r²SCAN predicts that Ti8Mo2NiPt (space group I4/mmm) has an average DOS within approximately ±0.4 eV of the Fermi level of 1.258 states/eV per atom and a highest Γ-point phonon frequency of the simulation cell of 286.3 cm^-1.

MACE-MPA-0 (machine-learned potential) predicts that Hf3PbC (space group Cmcm) (remark: without LO-TO splitting) has a highest optical phonon frequency at Γ of 413 cm^-1.

MACE-MPA-0+D3(BJ) (machine-learned potential) gives MgGa4O7 (magnesium gallium oxide) (space group C2/c) (3 GPa) a cell volume per atom of 12.1 A^3/atom.

DFT-LDA gives Ba2CaRuSe6 (barium calcium ruthenium selenide) (space group I4/m) a magnetic moment of 0.00 μ_B/atom.

GGA-PBEsol gives Zr2N (space group P42/mnm) an average DOS within approximately ±0.2 eV of the Fermi level of 0.506 states/eV per atom, an arithmetic mean of the Voigt and Reuss shear moduli of 85.38 GPa, a modulus of elasticity (Hill average) of 222.5 GPa, a C11 of 244.1 GPa, a C12 of 201.2 GPa and a C13 of 106.3 GPa.

GGA-PBEsol predicts that SnGe7Si4 (space group P1) (+1.6% (001) biaxial strain, out-of-plane dimension fixed) has a ΔE vs. the undeformed cell of 6.382 meV/atom and a direction-averaged in-plane stress σ_ip (positive for tension) of 2.666 GPa.

GGA-PBEsol predicts that intermetallic SrPdAu4 (space group P-6m2) has an electron-phonon resistivity at 300 K of 11.3 uOhm cm.

HSE predicts that LaCuP (space group I41md) has a formation energy from the elements of -1.12 eV atom⁻¹.

HSE gives AlB4N5 (space group I-4m2) (2.5 GPa) a theoretical minimum direct band gap of 5.103 eV.

rVV10 gives LaFBr2 (space group P63/mmc) (+1.5% axial strain in the [11-20] direction) a lowest zone-centre optic mode frequency (negative when imaginary) of 20.75 cm^-1.

DFT-LDA gives Li2Cd2PSb (space group R3m) a cell volume per atom of 20.7 A^3/atom.

r²SCAN predicts that Li2O (lithium oxide) (space group Pnma) (-0.5% axial strain in the [010] direction) (remark: without LO-TO splitting) has a highest optical phonon frequency at Γ of 689 cm^-1. As measured, unstrained Li2O (antifluorite, Fm-3m) has a highest zone-centre phonon of 520 cm⁻¹ (powder, Raman spectroscopy).

r²SCAN predicts that Cs2Na2OAt2 (space group I4/mmm) has a formation energy from the elements of -1.46 eV atom⁻¹.

GGA-PBEsol gives Al4PAs3 (space group R3m) (2 GPa) a theoretical bandgap of 1.22 eV.

GGA-PBEsol gives intermetallic W2AuPd3 (space group Pmm2) (+2.4% axial strain in the [001] direction) a cell volume per atom of 15.1 A^3/atom.

GGA-PBEsol gives Ba3Ga2WO9 (barium gallium tungsten oxide) (space group P-3m1) a lowest zone-centre optic mode frequency (negative when imaginary) of 91.94 cm^-1, an average ε_∞ of 5.125, a lattice thermal conductivity (κ_xx + κ_yy + κ_zz)/3 at 300 K of 3.745 W/(m K), a basal-plane (⊥ c) lattice thermal conductivity at T = 300 K of 3.575 W/(m K), a phonon thermal conductivity along the c-axis at 300 K of 4.083 W/(m K) and an average lattice thermal conductivity of the isotopically pure crystal at 300 K of 3.753 W/(m K).